Simulation summary

W [Im-3m, No. 229]; RPBE; cell volume per atom: 16.4 A^3/atom [experimental value: volume 15.85 Å³/atom (diffraction)]